Compound & Space group & System & Functional & Remark & Maximum zone-center phonon frequency (no LO-TO splitting) [cm-1] & measured \\
\hline
ordered Ba$_{0.5}$Ca$_{0.5}$NbO$_3$ & P4/mmm, No. 123 & - & DFT-PBEsol & without LO-TO splitting & 689 & - \\
HfSiC2 & P63mc & - & PET-OMat-S+D3(BJ) (machine-learned potential) & without LO-TO splitting & 844 & - \\
orthorhombic Co$_{2}$ReMoP$_{2}$ & Pmn2$_{1}$, orthorhombic & - & PET-OMat-S (machine-learned potential) & without LO-TO splitting & 435 & - \\
half-Heusler BiPtY & - & -0.8% [001] uniaxial strain & DFT-PBEsol & without LO-TO splitting & 167 & - \\
rhombohedral SiC & R-3m, rhombohedral & +0.8% [11-20] uniaxial strain & DFT-PBE & without LO-TO splitting & 870 & unstrained SiC (3-layer polytype, F-43m): highest zone-centre phonon 795 cm⁻¹ (Raman) \\
hexagonal Zn$_{3}$Cs$_{2}$N$_{2}$O & P6/mmm, hexagonal & - & SevenNet-l3i5 (machine-learned potential) & without LO-TO splitting & 759 & - \\
tetragonal BaNa$_{4}$S$_{2}$I$_{2}$ & P4/mmm, tetragonal & - & DFT-PBEsol & without LO-TO splitting & 284 & - \\
zincblende AlP & - & +0.75% [001] uniaxial strain & DFT (LDA) & without LO-TO splitting & 439 & unstrained AlP (zincblende, F-43m): zone-centre TO phonon 54.5 meV \\
ScAl3O6 & R3 & - & MACE-MPA-0+D3(BJ) (machine-learned potential) & without LO-TO splitting & 726 & - \\
HfTaN2 & P-6m2 & on the lattice of HfWN2 & DFT-PBE & without LO-TO splitting & 581 & - \\
tetragonal MnCaF$_{4}$ & I4/mcm, tetragonal & - & SevenNet-l3i5 (machine-learned potential) & without LO-TO splitting & 408 & - \\
rock-salt CsF & Fm-3m & - & DFT-r2SCAN & without LO-TO splitting & 127 & CsF (Fm-3m): highest zone-centre phonon 127 cm⁻¹ (film, far-infrared transmission) \\
monoclinic Ni$_{5}$Co$_{4}$Fe$_{3}$ & P2/m, monoclinic & - & MACE-MPA-0 (machine-learned potential) & without LO-TO splitting & 252 & - \\
tetragonal WSnO$_{5}$ & I4mm, tetragonal & - & MACE-MPA-0 (machine-learned potential) & without LO-TO splitting & 929 & - \\
hexagonal ZnTe & P6$_{4}$22, hexagonal & +2.25% (0001) biaxial strain & bond-order (force field) & doubtful: it relaxed to a cell whose proportions differ from the given one's by over 8%; without LO-TO splitting & 247 & unstrained ZnTe (zinc blende, F-43m): highest zone-centre phonon 177 cm⁻¹ (single crystal, 300 K, off-resonance Raman) \\
tetragonal AlGaN$_{2}$ & P4/mmm, tetragonal & -0.8% (001) biaxial strain & DFT-PBEsol & without LO-TO splitting & 633 & - \\
C15 Laves phase V$_{2}$Ta & - & +2.4% (001) biaxial strain & PET-OMAD-S (machine-learned potential) & without LO-TO splitting & 370 & - \\
Zn4SnSiO8 & I-4 & - & DFT-PBEsol & without LO-TO splitting & 845 & - \\
trigonal LuLaO$_{3}$ & P3m1, trigonal & - & DFT-PBEsol & without LO-TO splitting & 528 & - \\
trigonal Ga$_{4}$In$_{2}$N$_{3}$As$_{3}$ & P3m1, trigonal & - & PET-OMat-S (machine-learned potential) & without LO-TO splitting & 622 & - \\
dhcp Pd & P6$_{3}$/mmc, hexagonal & +3% (0001) biaxial strain & DFT-PBE & without LO-TO splitting & 210 & - \\
tetragonal LiTlOS & P4/nmm, tetragonal & - & PBE+D3(BJ) & without LO-TO splitting & 501 & - \\
rhombohedral BAlAsSb & R3m, rhombohedral & - & DFT (LDA) & without LO-TO splitting & 612 & - \\
monoclinic GaSc$_{3}$YN$_{5}$ & Cm, monoclinic & - & PET-OMat-S (machine-learned potential) & without LO-TO splitting & 605 & - \\
TiZrSe$_{2}$Te$_{2}$ & - & 2D sheet, biaxially strained in plane by +0.75% & PET-MAD-S 1.6 (machine-learned potential) & without LO-TO splitting & 262 & - \\
orthorhombic SnTeO$_{4}$ & Cmmm, orthorhombic & - & PBE+D3(BJ) & without LO-TO splitting & 643 & - \\
zincblende AlSb & - & +3% (001) biaxial strain, out-of-plane dimension fixed & DFT (LDA) & without LO-TO splitting & 296 & unstrained AlSb (F-43m): highest zone-centre phonon 319 cm⁻¹ (infrared reststrahlen reflectivity) \\
tetragonal In$_{2}$GaScN$_{4}$ & P-42m, tetragonal & - & DFT-PBEsol & without LO-TO splitting & 628 & - \\
In2AsSb & P3m1 & - & MACE-MPA-0 (machine-learned potential) & without LO-TO splitting & 196 & - \\
MoWS$_{4}$ & - & 2D sheet & PET-OMat-S+D3(BJ) (machine-learned potential) & without LO-TO splitting & 455 & - \\
w-BN & P6$_{3}$mc, hexagonal & - & DFT-PBE & without LO-TO splitting & 1112 & BN (hexagonal, AA' stacking, P63/mmc): highest zone-centre phonon 1366 cm⁻¹ (Raman spectroscopy) \\
orthorhombic Ta$_{2}$O$_{5}$ & Pbam, orthorhombic & - & DFT-PBEsol & without LO-TO splitting & 1012 & - \\